Calculated properties

wurtzite ZnS (P63mc) by DFT (PBEsol) => bulk modulus 78 GPa; vs experiment: bulk modulus 80 GPa (energy-dispersive x-ray diffraction in a diamond anvil cell)
YLuAl2O6 (P-3m1) by DFT (PBEsol) (remark: without LO-TO splitting) => highest zone-center phonon frequency 842 cm-1
MgPb2Se2Te (Imm2), +1.5% biaxial strain in the (010) plane by DFT (PBEsol) => energy relative to the unstrained cell 5.202 meV/atom, mean in-plane stress, positive in tension 1.951 GPa
aluminum antimonide AlSb by DFT (LDA) (remark: without LO-TO splitting) => highest zone-center phonon frequency 316 cm-1; vs experiment: highest zone-centre phonon 319 cm⁻¹ (infrared reststrahlen reflectivity)